Computed values

| crystal | symmetry | system | theory | result | experiment |
|---|---|---|---|---|---|
| MoGeSi | I4mm | (110) surface, 6.9 Å film | PBEsol | work function 4.29 eV | - |
| AgGaSeTe | Cc | (010) surface, 12.9 Å film | PET-OMAD-S (machine-learned potential) | surface energy 0.27 J/m² | - |
| dyscrasite (Ag3Sb) | #25 | Ag-site Zn (Zn(Ag)) (site 3 of 3), with 16.7% zinc | PBEsol | density of states within about 0.4 eV of the Fermi level 0.316 states/eV per atom | - |
| fcc nickel | - | - | PBEsol | lattice constant a 3.464 Å; density 9.377 g/cm³; mean distance to the nearest neighbour 2.450 Å; shortest distance between two atoms 2.450 Å | a = 3.52 Å, density = 8.9 g/cm³ (fcc, 298 K) |
| wurtzite indium nitride(10-10) surface | #186 | d_slab = 6.1 Å | PBEsol | electron affinity 4.62 eV | InN (P63mc): electron affinity = 5.8 eV (approximate) |
| Cd2SSe | R-3m | neutral Se-on-S antisite, 28-atom cell | LDA | density of states within about 0.4 eV of the Fermi level 0.146 states/eV per atom | - |
| hexagonal gallium(II) sulfide | - | sheet, 2-layer | PBE0@PBE | computed band gap 3.50 eV | GaS (2H hexagonal, P63/mmc): band gap = 2.7 eV (few layers, 5 layers, spectroscopic imaging ellipsometry) |
| vanadium aluminum carbide MAX phase(10-10) surface | - | d_slab = 10.1 Å | PBE | surface energy 3.02 J/m² | - |